Calculated properties

Task: estimate the DFT-r2SCAN result for Cu2HgPbS4 in I-42m (remark: without LO-TO splitting).
Answer: highest phonon wavenumber at q = 0 (without LO–TO splitting) 296 cm-1

Q: What does DFT-HSE06 give for Ba3Ca3Bi2SbH3 in R32 (at 8 GPa)?
A: The computed electronic band gap is 0.82 eV.

Q: What does rev-vdW-DF2 give for zinc telluride in P-3m1?
A: The frequency of the lowest Γ-point optical mode (negative values denote imaginary frequencies) is 30.32 cm-1, the lattice thermal conductivity (κxx + κyy + κzz)/3 at 300 K is 4.241 W m⁻¹ K⁻¹, the κL perpendicular to c at 300 K is 5.893 W m⁻¹ K⁻¹, the c-axis κ_lat at 300 K is 0.937 W m⁻¹ K⁻¹ and the average κL at 300 K (isotopically pure) is 4.300 W m⁻¹ K⁻¹.
Measurements on ZnTe (F-43m) find a thermal conductivity of 13.21 W/(m K) (295 K, photopyroelectric diffusivity and effusivity) and a thermal conductivity of 18 W/(m K) (300 K). Measurements on ZnTe (cubic, F-43m) find a thermal conductivity of 0.18 W/(cm K), or 18 W/(m K) (300 K).

Q: What does DFT-HSE06 give for NaBaBiWO6 in F-43m?
A: The atomic volume is 15.1 A^3/atom.